Computed values

orthorhombic CdBaO2 (Pnma, #62) by r2SCANh => static k value 17
Ag2MgSiTe4 (I-4), temperature: 300, mass of: Ag, mass: 24.3 by Boltzmann equation in r2SCAN+rVV10, with Ag's mass set to 24.3 => directionally averaged κL at 300 K from the r2SCAN phonon BTE with one element's mass altered 1.77 W/m·K, maximum directional κL at 300 K from the r2SCAN phonon Boltzmann transport equation with one element's mass modified 1.88 W/m·K, smallest principal component of the lattice thermal conductivity tensor at 300 K from the Boltzmann transport equation with r²SCAN and a modified mass for one element 1.72 W/m·K, ratio of maximum to minimum directional lattice thermal conductivity at 300 K from the Boltzmann transport equation with r2SCAN and an altered atomic mass for one element 1.09, orientationally averaged lattice thermal conductivity κl at 300 K with monoisotopic elements and mass substitution on one species (Peierls–Boltzmann equation, r2SCAN) 1.79 W/m·K, mean relative phonon linewidth at 300 K (BTE, r2SCAN, one element's mass changed) 4.59 %
orthorhombic SnIrLa3 (Pnma, #62) by DFT-r2SCAN => shear modulus G 13 GPa, E-modulus 35 GPa
orthorhombic Ga2MgSiN4 (Pmn21, #31) by r2SCAN+rVV10 => static k value 9
hexagonal Bi3Sr5N (P63/mcm, #193) by r2SCAN+rVV10 => bulk elastic modulus 38 GPa
Ta3N (P6322) by r2SCAN, intrinsic part, bands filled at 300 K (remark: two meshes differ by 17) => r2SCAN spin Hall conductivity with spin polarization parallel to the spin current 19 ħ/e S/cm
BaSi2-type BaGe2 by DFT-r2SCAN => total magnetic moment per atom 0.0 μ_B/atom
trigonal Bi2Ge2Te5, gap: HSE06, wavelength: 193, thickness: 500 by an independent-particle absorption spectrum (r2SCAN+D4, shifted to HSE06's gap) => calculated absorption onset offset E_onset − Eg 0.09 eV, optical constant n at 193 nm 1.07, birefringence at 193 nm 0.359
monoclinic Nb2TiZnO8 (C2/c, #15) by DFT-r2SCAN => shear modulus G 70.8 GPa, E-modulus 188 GPa
Ga2Al4O9 (P-3c1) by r2SCANh => total magnetic moment per atom 0.0 μ_B/atom
trigonal ZrMgN2 (P3m1, #156) by DFT-HSE06 => calculated energy band gap 3.3 eV
cubic CaPo (Fm-3m, #225) by derived from AMSET without the carriers' screening of phonons (r2SCAN's bands fitted to HSE06's, with spin-orbit coupling), and from the phonons' Boltzmann equation (r2SCAN) => figure of merit zT at 900 K and optimal electron doping, with κl scaled from its 300 K value 0.509
β-Mo2ZrO8 by DFT-HSE06 => optical permittivity ε_opt 4.16, lowest zone-centre optical mode frequency 66 cm-1, highest zone-centre vibrational frequency including the LO shift 1073 cm-1
tetragonal FeMnLaGe2 (I-4m2, #119) by DFT-r2SCAN => shear modulus G 59 GPa, E-modulus 144 GPa
rhombohedral In2Pd15La2 (R-3m, #166) by DFT-r2SCAN => total magnetic moment per atom 0.0 μ_B/atom
cubic Ru3Si (Fm-3m, #225) by DFT-r2SCAN => ρ 10.16 g/cm3, energy above the convex hull of competing phases 313 meV per atom, cohesive energy (E_coh) 5.91 eV per atom, D(EF) 0.94 per eV per atom
orthorhombic Ni2Sc7Te2 (Imm2, #44) by DFT-r2SCAN (remark: the magnetic order is undecided) => max. atomic moment 0.09 μB, magnetization 0.04 T, absolute value of the spin polarization at EF 8 %, energy of the lowest non-ferromagnetic order relative to the ferromagnetic state 1 meV per magnetic atom
Li3Ni5O10 (P1) by Boltzmann equation in the hybrid HSE06 (remark: without scattering by spins, k-mesh untested) => lattice thermal conductivity anisotropy ratio κ_max/κ_min at 300 K (BTE, HSE06) 5.47, HSE06-BTE phonon thermal conductivity at 300 K, minimised over all directions 2.44 W/m·K, average lattice thermal conductivity at 300 K (HSE06) 9.3 W/m·K
SrY2Se4 (Pnma) by DFT-HSE06 => calculated minimum direct band gap 2.21 eV
Sc6Sb5Te (C2/m) by r2SCAN+rVV10 => total magnetic moment per atom 0.0 μ_B/atom
V6O13 (Fmmm) by DFT-r2SCAN => bulk elastic modulus 184 GPa
orthorhombic La4O4Se2S (Amm2, #38) by DFT-HSE06 => calculated minimum direct band gap 2.53 eV, calculated electronic band gap Eg with SOC included 2.47 eV
hexagonal Th3C2Br (P63/mmc, #194) by DFT-r2SCAN => V/N 22 Å³ per atom
InN (F-43m) by DFT-r2SCAN => E_f -0.1 eV per atom [experimental value: InN (P63mc): formation enthalpy -4.8 kcal/mol (298 K)]
cubic Ga3RuY (Pm-3m, #221) by DFT-r2SCAN => total magnetic moment per atom 0.0 μ_B/atom
MgCuSn (F-43m) by DFT-r2SCAN => shear modulus G 41 GPa, E-modulus 104 GPa
monoclinic Ag5LaBa2S6 (C2/m, #12) by DFT-r2SCAN => V/N 24 Å³ per atom [experimental value: volume 23.47 Å³/atom (diffraction)]
monoclinic Ni2La2O5 (C2/c, #15) by Boltzmann equation in r2SCAN+U (remark: without scattering by spins) => ratio of maximum to minimum directional lattice thermal conductivity at 300 K from the Boltzmann transport equation with r2SCAN+U 1.39, κ_lat along the lowest-conductivity axis (T = 300 K, BTE, r²SCAN+U) 2.41 W/m·K, directionally averaged κL at 300 K (BTE, r2SCAN+U) 2.90 W/m·K, mean phonon thermal conductivity κph at 300 K and 50 nm grain size calculated using r2SCAN with a Hubbard U correction 2.0 W/m·K
trigonal GeP4S7 (P-3m1, #164) by HSE06+D3 => E_f 0.1 eV per atom
Be4Se3S (P-4m2) by DD-RSH-CAM with spin-orbit coupling => calculated DD-RSH-CAM Eg(min. direct) − Eg(fundamental) 0.09 eV
(311)-oriented C15 Pd2Ca surface by DFT-r2SCAN => vacuum work function 3.5 eV
monoclinic AlMn6Ge (C2/m, #12) by DFT-r2SCAN => bulk elastic modulus 76 GPa